Simulation summary

1. cubic Laves phase TiCo2: PBEsol softest optical mode frequency at q = 0 (negative if unstable) -31.60 cm^-1
2. aluminum antimonide, (001) in-plane biaxial strain of -3.6%: PBE V/N 29.0 A^3/atom [measured: unstrained AlSb (F-43m): volume = 28.86 Å³/atom (diffraction)]
3. Pb2Ge5Si5 (P3m1), (0001) in-plane biaxial strain of -0.8%: MACE-MPA-0 (machine-learned potential) E_strain 1.165 meV per atom, mean in-plane stress (negative in compression) -0.942 GPa
4. PtAgCuAl (Pmmm): PBE E_form -0.35 eV/atom
5. H2SnMoO6 (R-3): SevenNet-l3i5 (machine-learned potential) softest optical mode frequency at q = 0 (negative if unstable) -1514 cm^-1
6. Hg3SiTe (Pmmm): WC (remark: doubtful) density of states within about 0.2 eV of the Fermi energy 0.283 states/eV per atom
7. Ba2TiSnO6 (P4/mmm), under 8 GPa: PBE+U average electron effective mass 0.40 m_e
8. Ti5CoSb2 (I4/mcm), (100) in-plane biaxial strain of +1.5%: PET-OMAD-S (machine-learned potential) V/N 17.1 A^3/atom
9. PbGe9 (Imm2): PBE+SOC (remark: doubtful: it includes the strain energy of another functional's geometry) E_form 0.09 eV/atom
10. AuCu3Sn4 (C2/m), (001) in-plane biaxial strain of -0.75%: PET-MAD-S 1.6 (machine-learned potential) E_strain 0.874 meV per atom, mean in-plane stress (negative in compression) -0.985 GPa
11. platinum ditelluride, 2D sheet: PBE (remark: doubtful) average electron effective mass 0.21 m_e
12. Mg2SmNd (Fm-3m): PBEsol density 4.869 g/cm3, avg. NN distance rNN 3.362 Å, unit-cell edge length a 7.765 Å, mean bond length between the Mg site and its 8 nearest neighbours 3.362 Å
13. cubic niobium mononitride, with the lattice vectors of ZrN: PET-OMAD-S (machine-learned potential) polycrystalline longitudinal sound velocity 6.352 km s⁻¹, S-wave velocity of the polycrystalline material 3.460 km s⁻¹, Debye temperature derived from elastic moduli 505.0 K [measured: unstrained NbN (Fm-3m): Debye temperature = 363 K (calorimetric, heat capacity); unstrained NbN (hexagonal epsilon-NbN, P63/mmc): longitudinal speed of sound = 8.77 km/s (ceramic, 300 K, ultrasonic interferometry), transverse speed of sound = 4.91 km/s (ceramic, 300 K, ultrasonic interferometry)]
14. AuCu5Sn6 (P-3m1), [0001] axis strained uniaxially by +1.5%: optB86b-vdW calculated bandgap energy 0.00 eV
15. NbCrAlC (P-6m2), (11-20) in-plane biaxial strain of +1.6%: r2SCAN out-of-plane strain normal to (11-20) -0.910 %
16. orthorhombic tridymite (silicon dioxide) (C2221), uniaxial ε_[010] = +2%, ε⊥ = 0: PBE average electron effective mass 0.56 m_e [measured: SiO2 (amorphous): electron mass = 0.5 m_e (film, tunnelling effective mass, thermally grown thin oxide, Fowler-Nordheim tunnelling)]
17. tin(IV) nitride (I-43d): PET-OMat-S (machine-learned potential) bulk modulus 91 GPa [measured: Sn3N4 (γ, spinel, Fd-3m): bulk modulus = 149 GPa (equation of state)]
18. TiNbMo2 (C2/m): PET-OMat-S (machine-learned potential) (remark: without LO-TO splitting) highest Γ-point phonon frequency 246 cm^-1
19. cubic Laves phase lanthanum dialuminide: LDA density of states within about 0.2 eV of the Fermi energy 0.637 states/eV per atom
20. Cu4TiS4 (I-42m), -3% biaxial strain in the (001) plane: LDA V/N 15.9 A^3/atom
21. Re2Se3Te (P3m1), under 4 GPa: rev-vdW-DF2 V/N 19.6 A^3/atom
22. Ti3Mn3Sn2 (P-6m2), uniaxial ε_[0001] = +1%, ε⊥ = 0: PBE (remark: doubtful) avg. NN distance rNN 2.792 Å, shortest Ti nearest-neighbour distance 2.753 Å, maximum distance from Ti to its first-shell neighbors 3.067 Å
23. BaMoS4 (I41/a), [001] axis strained uniaxially by -1%: PET-MAD-S 1.6+D3(BJ) (machine-learned potential) E_strain 0.283 meV per atom, uniaxial stress σ (positive in tension) -0.339 GPa
24. HfZr2TiO8 (P-4m2): PW91 (remark: doubtful: it includes the strain energy of another functional's geometry) E_form -3.32 eV/atom